Simulation summary

RPBE predicts that L10 PdZn has an incompressibility of 128 GPa. r2SCAN gives tetragonal MnHg [P4/mmm, No. 123] (same cell size and shape as PdHg) an incompressibility of 102 GPa. MACE-MPA-0 (machine-learned potential) gives LiMgPdSn [F-43m] an incompressibility of 72 GPa. rev-vdW-DF2 predicts that Mg3H4O5 [P-3m1] has an incompressibility of 59 GPa. PBE gives cubic Ir3Si [Pm-3m, No. 221] (same cell size and shape as Ni3Si) an incompressibility of 944 GPa. Experiment gives Al2Cu (I4/mcm) a bulk modulus of 117 GPa (powder, equation of state fit). PBEsol predicts that tetragonal Al2Cu [P4/mmm, No. 123] has an incompressibility of 98 GPa. PET-OMAD-S (machine-learned potential) gives orthorhombic W2TeO9 [Cmmm, No. 65] an incompressibility of 158 GPa. PET-OMAD-S (machine-learned potential) gives orthorhombic GeWO5 [Amm2, No. 38] an incompressibility of 191 GPa.